DFT-HSE06 run on InRuIrSn [Imm2] finished: computed VBM–CBM gap = 0.0 eV
PBE0 run on monoclinic MgBeCd4Se2Te4 [C2], uniaxially strained by +2% along [010] finished: computed VBM–CBM gap = 2.3 eV
DFT-r2SCAN run on monoclinic Co3Ag2Sn [C2/m] finished: computed VBM–CBM gap = 0.0 eV
DFT (LDA) run on trigonal MgYIr2In2 [P-3m1] finished: computed VBM–CBM gap = 0.0 eV
r2SCAN+D3(BJ)-ATM run on hexagonal AuGaSSe [P63mc] finished: computed VBM–CBM gap = 0.0 eV
DFT-HSE06 run on tetragonal Cd2SnSiAs4 [I-4] finished: computed VBM–CBM gap = 0.8 eV
DD-r2SCANH run on cubic Be3ZnSe4 [P-43m], external pressure of 12 GPa finished: computed VBM–CBM gap = 3.7 eV
PBEsol+DMFT run on trigonal WMo3S6Te2 [P3m1] finished: computed VBM–CBM gap = 0.5 eV
DFT-HSE06 run on orthorhombic Sr4NiPtCu2P4 [Imm2] finished: computed VBM–CBM gap = 0.0 eV
DFT (LDA) run on orthorhombic Cu2SnSTe2 [Cmc21] finished: computed VBM–CBM gap = 0.0 eV
HSEsol run on tetragonal CoAl4 [I4/m] finished: computed VBM–CBM gap = 0.0 eV
evGW0@r2SCAN run on orthorhombic Mg2CdZnTe4 [Pmm2], sheared by +3.38% between the [010] and [100] axes finished: computed VBM–CBM gap = 2.8 eV
MS0 run on cubic titanium diselenide [Fd-3m] finished: computed VBM–CBM gap = 0.0 eV; vs measured: TiSe2 (1T, normal (undistorted) phase, P-3m1): band gap = 0.08 eV (single crystal, ARPES)
DFT-r2SCAN run on cubic Lu3AlN [Pm-3m] finished: computed VBM–CBM gap = 0.0 eV
SOGGA11 run on V2CGa MAX phase finished: computed VBM–CBM gap = 0.0 eV
evGW0@r2SCAN run on orthorhombic KAu2PSe4 [I222], external pressure of 6 GPa finished: computed VBM–CBM gap = 0.8 eV
DFT-HSE06 run on Si4S7O [P1], on the lattice of Ge4S7O finished: computed VBM–CBM gap = 3.7 eV
HISS run on tetragonal CaCu4Zn2 [I4/mmm], using the CaAg4Zn2 cell parameters finished: computed VBM–CBM gap = 0.0 eV
r2SCAN+D4 run on α-magnesium sulfate finished: computed VBM–CBM gap = 6.7 eV
N12 run on tetragonal Ti3O4 [I4/mmm] finished: computed VBM–CBM gap = 0.0 eV
DFT-HSE06 run on orthorhombic Ta6AgPd3 [Amm2] finished: computed VBM–CBM gap = 0.0 eV
DFT-HSE06 run on rhombohedral CaBi2SnO6 [R3] finished: computed VBM–CBM gap = 4.3 eV
DFT-HSE06 run on tetragonal AgCuHgGeSe4 [I-4], biaxially strained by -1% in the (100) plane finished: computed VBM–CBM gap = 0.4 eV
revM11 run on tetragonal La2NbAsO8 [I-4m2], biaxially strained by +1% in the (100) plane finished: computed VBM–CBM gap = 11.5 eV
HISS run on orthorhombic TaNbBi2 [Pmm2] finished: computed VBM–CBM gap = 0.0 eV
DFT-HSE06 run on tetragonal CaLa2Ga3 [P4/mmm] finished: computed VBM–CBM gap = 0.0 eV
optB86b-vdW run on Ba3Al2Zn [P4/mmm] finished: computed VBM–CBM gap = 0.0 eV
DFT-HSE06 run on Al3ScO6 [R-3] finished: computed VBM–CBM gap = 6.3 eV
DFT-r2SCAN run on tetragonal La4Y2SnSiC2 [I4/mmm] finished: computed VBM–CBM gap = 0.0 eV
TM run on orthorhombic Ta3P5 [Cmcm], biaxially strained by +3% in the (010) plane finished: computed VBM–CBM gap = 0.0 eV
HISS run on tetragonal SrGa3Si [I4mm] finished: computed VBM–CBM gap = 0.0 eV
DFT-r2SCAN run on tetragonal Cs2PbCl2Br2 [I4/mmm] finished: computed VBM–CBM gap = 2.9 eV